2H-WTe2 [P63/mmc], -0.75% uniaxial strain along [1-100] by rVV10 (remark: without LO-TO splitting) → highest phonon wavenumber at q = 0 (without LO–TO splitting) 231 cm^-1
TiO₂-B, pressure: 2 GPa by DFT-r2SCAN → V/N 12 Å³/atom [expt.: TiO2 (P42/mnm) at ambient pressure: volume 10.41 Å³/atom (diffraction)]
GdMoO4Cl [C2/m] by PBE+U → ΔHf -2.7 eV atom⁻¹
GaCuPCl [I2₁2₁2₁], (100)-plane biaxial strain: +2% by DFT-PBEsol → V/N 20 Å³/atom
CrMoO5 [P4/n] by DFT-r2SCAN → net magnetization 0.3 Bohr magnetons per atom
CuSc₂NaO₄ [C2/m] by WC → effective mass of electrons 0.60 m0
zinc-blende BiIn, (110)-plane biaxial strain: +2% by PET-OMat-S (machine-learned potential) → strain energy per atom 5.089 meV per atom, average in-plane normal stress (+ tensile, − compressive) 0.960 GPa
V₂CSi [Pmmn], pressure: 3 GPa by DFT-PBE → V/N 12 Å³/atom
TaSbO5 [I4mm] by DFT-PBEsol → effective mass of electrons 0.98 m0
ScIn2P2Bi [P-6m2] by PBE+D3(BJ) → mean density of states in a window of roughly ±0.2 eV centred on EF 0.600 states/eV per atom
CrHf₂N₃ [I4/mmm] by PET-OMat-S (machine-learned potential) (remark: without LO-TO splitting) → highest phonon wavenumber at q = 0 (without LO–TO splitting) 670 cm^-1
hexagonal close-packed Ni by PW91 (remark: without LO-TO splitting) → highest phonon wavenumber at q = 0 (without LO–TO splitting) 305 cm^-1
Pt₄S₃Se₃Te₂ [P3m1] by PBE+D3(BJ) → mean density of states in a window of roughly ±0.4 eV centred on EF 0.581 states/eV per atom
SnGeSi₂O₈ [Pmmm], uniaxial [010] strain of +0.8% by rigid-ion Morse (force field) → strain energy per atom 0.856 meV per atom, uniaxial stress σ (positive in tension) 3.559 GPa
Sn₇Ge [Cm] by DFT-PBEsol → ΔHf 0.0 eV atom⁻¹
Au₆AsPO₈ [P23] by DFT-PBEsol → V/N 14 Å³/atom
NbTaLi₂O₆ [R3̄], uniaxial [11̄00] strain of -1.5% by SevenNet-l3i5 (machine-learned potential) → V/N 11 Å³/atom
CV₂ [P3̄m1], (0001)-plane biaxial strain: +0.75% by DFT-r2SCAN → mean density of states in a window of roughly ±0.2 eV centred on EF 0.422 states/eV per atom, mean carrier speed at the Fermi energy 2.321 10⁵ m/s, strain energy per atom 2.159 meV per atom, average in-plane normal stress (+ tensile, − compressive) 4.158 GPa
Al₃Ru₂Ti₃ [Pmm2], uniaxial [100] strain of +0.8% by DFT-PBE → lattice parameter along the a axis 3.202 angstrom, b-axis lattice constant 4.334 angstrom, c-axis length 8.699 angstrom, crystal density 5.870 g/cc, mean distance to the closest neighbouring atom 2.627 angstrom, shortest Al–neighbor distance in the first coordination shell 2.551 angstrom
SnGeO₄ [Cmmm], (001)-plane biaxial strain: +3% by DFT-r2SCAN → computed bandgap 1.4 eV
AlCuPt₂ [P4/mmm], (100) plane strained biaxially by +1%, remaining dimensions unchanged by DFT-PBE → mean distance to the closest neighbouring atom 2.679 angstrom, shortest Al–neighbor distance in the first coordination shell 2.679 angstrom, maximum first-shell bond length around aluminum 2.841 angstrom
In₄NPAs₂ [Cm] by DFT-PBEsol → K0 67 GPa
Ba₂Sb₂O₅ [P2₁/c] by SevenNet-l3i5 (machine-learned potential) → K0 32 GPa
HfWN2 [P-6m2] by SCAN (remark: doubtful: it includes the strain energy of another functional's geometry) → ΔHf -1.0 eV atom⁻¹
orthorhombic PtSi [Pnma] by DFT-PBE → mean density of states in a window of roughly ±0.2 eV centred on EF 0.245 states/eV per atom
Ti₄CP [I4̄m2] by SevenNet-l3i5 (machine-learned potential) (remark: without LO-TO splitting) → highest phonon wavenumber at q = 0 (without LO–TO splitting) 629 cm^-1
AlGa₄PAs₄ [Cm], (001)-plane biaxial strain: +2.25% by DFT-PBEsol → maximum first-shell bond length around aluminum 2.480 angstrom, strain perpendicular to the (001) plane -1.636 %
Al₂PtIr [P4/mmm], (001)-plane biaxial strain: +1% by DFT-PBEsol → mean density of states in a window of roughly ±0.2 eV centred on EF 0.259 states/eV per atom, mean carrier speed at the Fermi energy 7.934 10⁵ m/s
BiK₂SbF₁₂ [Cmmm] by DFT-PBEsol → computed bandgap 3.2 eV
Sn₂PbBaO₆ [Amm2], (001)-plane biaxial strain: +1% by DFT-PBEsol → computed direct band gap 1.104 eV
Al₅In₂ [C2/m] by DFT (LDA) → lattice parameter along the a axis 8.943 angstrom, b-axis lattice constant 2.964 angstrom, c-axis length 9.968 angstrom, crystal density 4.600 g/cc, mean distance to the closest neighbouring atom 2.778 angstrom, lattice parameter β (conventional cell) 95.14 deg
Al₂InBP₄ [P3m1] by DFT-r2SCAN → crystal density 3.223 g/cc, mean distance to the closest neighbouring atom 2.254 angstrom, lattice parameter along the a axis 3.774 angstrom, c-axis length 12.68 angstrom, mean first-shell distance at the P site 2.322 angstrom